Calculated properties

Compound; Space group; Case; Functional; Remark; Result; experiment
ordered LiAgCl1.5Br0.5; R3m, no. 160; -; PET-OMat-S (machine-learned potential); -; formation energy per atom -1.19 eV per atom; -
Be2YNbSi2; P-3m1, no. 164; neutral Va_Be center, supercell of 24 atoms; PBE; -; "average outward displacement of the defect's nearest neighbors -0.132 angstrom; maximum change in position of a host atom 0.141 angstrom"; -
Pt3PdGe2Si2; Pm, no. 6; -; SCAN; -; density of electronic states g(E) within roughly 0.4 eV on either side of the Fermi level 0.251 states/eV per atom; -
Ga2AlP3; Imm2, no. 44; (0 1 0)-oriented surface, film thickness 11.7 Å; r2SCAN+D3(BJ); -; electron affinity (EA) 4.34 eV; -
Ag2Cr3Se5STe; P31m, no. 157; -; PBEsol; -; largest atomic spin magnetic moment 0.592 μ_B; -
alpha-Li2O; -; (1 1 0)-oriented surface, film thickness 13.1 Å; HSE06@PBE; -; ionization energy 6.15 eV; -
Mo3CrN4; P-6m2, no. 187; C_N center (next to 6 Mo), 1/16 substitution; PBEsol; doubtful: it includes the strain energy of another functional's geometry; substitution energy E_sub 0.73 eV; -
scheelite LaNbO4; -; (0 0 1)-oriented surface, film thickness 5.9 Å; PBE; -; electron affinity (EA) 2.73 eV; -
MoSeTe; P21/m, no. 11; two-dimensional crystal, 1 layer thick; PBE+D3(BJ); -; formation energy per atom -0.34 eV per atom; -
karrooite (MgTi2O5); -; (0 0 1)-oriented surface, film thickness 10.0 Å; MACE-MPA-0 (machine-learned potential); -; surface energy 1.11 J m-2; -
L21 Co2MnGa; -; (1 1 0)-oriented surface, film thickness 6.0 Å; PBEsol; -; work function Φ 4.75 eV; -
MgO; -; (001) slab, approximately 8 Å thick, with Zn on the outermost Mg sites; PBE; -; electron affinity (EA) 3.51 eV; -
In3P2As; Imm2, no. 44; -; PBEsol; -; mean atomic volume 26.3 Å³/atom; -
CaMn2Te3; P-3m1, no. 164; neutral Va_Te center (next to 3 Ca and 3 Mn), supercell of 24 atoms; PBEsol; not the ground state; "density of electronic states g(E) within roughly 0.4 eV on either side of the Fermi level 0.417 states/eV per atom; spin polarization around the Fermi energy -34.64 %; total spin magnetic moment of the cell 37.34 μ_B; largest atomic spin magnetic moment 4.256 μ_B"; -
β-MgCl2; P-3m1, no. 164; two-dimensional crystal, number of layers: 4; PBE0@PBE; -; calculated minimum direct band gap 7.846 eV; bulk MgCl2 (R-3m): band gap 7.5 eV (estimated from Cl K X-ray emission and absorption spectra)
BP; -; (110) slab, approximately 8 Å thick, with Sb on the outermost P sites; revPBE; -; density of electronic states g(E) within roughly 0.2 eV on either side of the Fermi level 0.256 states/eV per atom; -